{"compound": "HfZrNbN3", "space_group": "P3m1", "method": "PET-MAD-S 1.6 (machine-learned potential)", "remark": "without LO-TO splitting", "highest zone-center phonon [cm-1]": 522}
{"compound": "MgZnO2", "space_group": "P3m1", "system": "+1.5% shear strain between [1-100] and [11-20]", "method": "DFT (PBE)", "remark": "without LO-TO splitting", "highest zone-center phonon [cm-1]": 512}
{"compound": "B2 RuAl", "space_group": "Pm-3m", "method": "BLYP", "remark": "without LO-TO splitting", "highest zone-center phonon [cm-1]": 270}
{"compound": "PtCu2Al", "space_group": "Cmmm", "method": "SevenNet-l3i5 (machine-learned potential)", "remark": "without LO-TO splitting", "highest zone-center phonon [cm-1]": 320}
{"compound": "wurtzite CdTe", "space_group": "P6_3mc", "system": "+1.5% uniaxial deformation along [1-100]", "experiment": "unstrained CdTe (F-43m): highest zone-centre phonon 141 cm⁻¹ (Raman scattering)", "method": "Stillinger-Weber (force field)", "remark": "without LO-TO splitting", "highest zone-center phonon [cm-1]": 169}
{"compound": "ordered PtGe0.25Si0.75", "space_group": "Pm", "method": "PET-OMAD-S (machine-learned potential)", "remark": "without LO-TO splitting", "highest zone-center phonon [cm-1]": 401}
{"compound": "cubic LaAlO3", "space_group": "Pm-3m", "method": "DFT (PBEsol)", "remark": "without LO-TO splitting", "highest zone-center phonon [cm-1]": 680}
{"compound": "Ru2CoNiSi8", "space_group": "P4mm", "method": "PET-OMat-S (machine-learned potential)", "remark": "without LO-TO splitting", "highest zone-center phonon [cm-1]": 363}
{"compound": "GaTaC2", "space_group": "P6_3mc", "system": "with the lattice vectors of GaVC2", "method": "PET-OMat-S+D3(BJ) (machine-learned potential)", "remark": "without LO-TO splitting", "highest zone-center phonon [cm-1]": 866}
{"compound": "ordered In0.75Ga0.25Se0.5S0.5", "space_group": "P3m1", "system": "biaxially strained by -3% in the (0001) plane, cell otherwise fixed", "method": "r²SCAN+rVV10", "remark": "without LO-TO splitting", "highest zone-center phonon [cm-1]": 314}
{"compound": "ordered InP0.25As0.75", "space_group": "P-43m", "system": "+0.8% uniaxial deformation along [111]", "method": "r2SCAN meta-GGA", "remark": "without LO-TO splitting", "highest zone-center phonon [cm-1]": 296}
{"compound": "hcp Hf", "space_group": "P6_3/mmc", "method": "DFT (PBEsol)", "remark": "without LO-TO splitting", "highest zone-center phonon [cm-1]": 103}
{"compound": "MnCoFe6", "space_group": "R-3m", "method": "MEAM (force field)", "remark": "without LO-TO splitting", "highest zone-center phonon [cm-1]": 286}
{"compound": "Ge", "system": "ultrathin sheet", "method": "revPBE+D3(BJ)", "remark": "without LO-TO splitting", "highest zone-center phonon [cm-1]": 327}
{"compound": "ordered Ge0.375Si0.625", "space_group": "Amm2", "method": "GFN1-xTB (tight binding)", "remark": "without LO-TO splitting", "highest zone-center phonon [cm-1]": 436}
{"compound": "damiaoite (PtIn2)", "system": "at p = 2 GPa", "method": "DFT (PBEsol)", "remark": "without LO-TO splitting", "highest zone-center phonon [cm-1]": 146}
{"compound": "Pb2NbSnO6", "space_group": "P4/mmm", "method": "SevenNet-0 (machine-learned potential)", "remark": "without LO-TO splitting", "highest zone-center phonon [cm-1]": 624}
{"compound": "BaMgHfTiO6", "space_group": "F-43m", "method": "MACE-MPA-0+D3(BJ) (machine-learned potential)", "remark": "without LO-TO splitting", "highest zone-center phonon [cm-1]": 844}
{"compound": "CuPt-ordered In0.5Ga0.5Sb", "method": "DFT (PBE)", "remark": "without LO-TO splitting", "highest zone-center phonon [cm-1]": 199}
{"compound": "Zr3GeO8", "space_group": "Pmm2", "method": "MACE-MPA-0 (machine-learned potential)", "remark": "without LO-TO splitting", "highest zone-center phonon [cm-1]": 773}
{"compound": "NaLaTi2O6", "space_group": "I-42m", "method": "SevenNet-0 (machine-learned potential)", "remark": "without LO-TO splitting", "highest zone-center phonon [cm-1]": 779}
{"compound": "CsTlI2", "space_group": "P4/mmm", "method": "DFT (PBE)", "remark": "without LO-TO splitting", "highest zone-center phonon [cm-1]": 71}
{"compound": "beta-H2NiO2", "system": "at p = 1 GPa", "experiment": "H2NiO2 (beta, brucite type, P-3m1) at ambient pressure: highest zone-centre phonon 3636 cm⁻¹ (powder, 300 K, FTIR transmission)", "method": "r²SCAN+rVV10", "remark": "without LO-TO splitting", "highest zone-center phonon [cm-1]": 3751}
{"compound": "InGaO3", "space_group": "R-3", "system": "biaxially strained by +2% in the (0001) plane, cell otherwise fixed", "method": "DFT (PBE)", "remark": "without LO-TO splitting", "highest zone-center phonon [cm-1]": 571}